Calculated properties

Q: What does PET-OMat-S (machine-learned potential) give for Li₆BSi₂ in P-62m (remark: without LO-TO splitting)?
A: The maximum zone-center phonon frequency (no LO-TO splitting) is 472 cm⁻¹.

Task: estimate the DFT-PBE result for BaZrO2 in R3m.
Answer: cell volume per atom 21.0 Å3/atom

Q: What does DFT-PBEsol give for Ba₂TiTaO₆ in P4/mmm (at a pressure of 12 GPa)?
A: The a is 3.955 Å, the c lattice constant is 7.899 Å, the calculated density is 8.057 g/cm3 and the mean nearest-neighbor separation is 2.125 Å.

Q: What does PBE0@PBE give for cubic AlAs (+2.4% [001] uniaxial strain)?
A: The calculated min. direct gap is 3.056 eV.
When unstrained AlAs (zincblende, F-43m) is measured, the smallest direct gap is 3.03 eV (300 K, excitonic gap, photoluminescence).

Task: estimate the DFT-PBE result for AgInSeS in I212121 (+2% biaxial strain in the (010) plane).
Answer: cell volume per atom 27.3 Å3/atom

Task: estimate the HSE06@PBE result for HfSnO₄ in I4₁/a.
Answer: calculated min. direct gap 4.535 eV

Task: estimate the PBE+D3(BJ) result for ScNbP2Br2 in Pm.
Answer: a 5.745 Å, lattice parameter b 3.605 Å, c lattice constant 6.581 Å, calculated density 4.383 g/cm3, mean nearest-neighbor separation 2.512 Å and conventional unit-cell parameter β 91.56 deg

Task: estimate the DFT-PBEsol result for ilmenite-type ZnSnO₃.
Answer: second-order elastic constant C33 213.3 GPa and second-order elastic constant C44 27.60 GPa

Task: estimate the PET-OMAD-S (machine-learned potential) result for ilmenite-type LiAsO₃.
Answer: cell volume per atom 9.8 Å3/atom
In the lab, it shows a volume of 9.48 Å³/atom (diffraction).

Task: estimate the DFT-PBEsol result for Al₂O₃ in R-3 (+1% [0001] uniaxial strain).
Answer: mean ε_trans -0.124 %

Q: What does DFT (LDA) give for ordered HgS₀.₆Te₀.₄ in I4/mmm?
A: The cell volume per atom is 22.9 Å3/atom.

Task: estimate the DFT-r2SCAN result for PbGeH₈ in Amm2 (remark: doubtful: it includes the strain energy of another functional's geometry).
Answer: ΔH_f 0.26 eV/atom

Task: estimate the PBE0@PBE result for willemite-II Si3N4 in I-43d (-3% biaxial strain in the (111) plane).
Answer: calculated E_gap 6.15 eV
When unstrained Si3N4 (amorphous) is measured, the band gap is 5.0 eV (298 K).

Task: estimate the revPBE result for SiGeO4 in I41md (+1% uniaxial strain along [001]).
Answer: calculated min. direct gap 2.776 eV

Q: What does DFT (LDA) give for VWN₂Se₂ in P4/mmm (remark: doubtful: the average over energy may be far from the value at the Fermi level itself, and can even change the other way)?
A: The DOS near E_F (about ±0.2 eV) is 0.779 states/eV per atom and the spin polarisation of the electronic states near the Fermi level is 2.87 %.

Task: estimate the LAK result for Si3C2Ge in Imm2 (remark: doubtful: it includes the strain energy of another functional's geometry).
Answer: ΔH_f 0.19 eV/atom